At the LDA level, gamma-CuTi-type TiAg shows an average volume per atom of 16.0 Å³/atom. In experiments on TiAg (P4/mmm), the volume is 17.17 Å³/atom (diffraction).
At the PBEsol level, CaZn2Cu4 in I4/mmm, tetragonal (remark: without LO-TO splitting) shows a maximum zone-center phonon frequency (no LO-TO splitting) of 268 cm^-1.
According to PBEsol, GaNbF6 in Fm-3m has a direction-averaged hole mass mh (harmonic mean) of 0.900 mₑ, a Voigt–Reuss–Hill shear modulus of 3.77 GPa, a Young's modulus (Voigt–Reuss–Hill average) of 10.59 GPa, a stiffness matrix element C11 of 38.38 GPa and a stiffness matrix element C12 of 8.92 GPa.
According to MGGAC, La4Pd3O8 in I4/mmm has a N(E) within ~0.4 eV of EF of 0.159 states/eV per atom.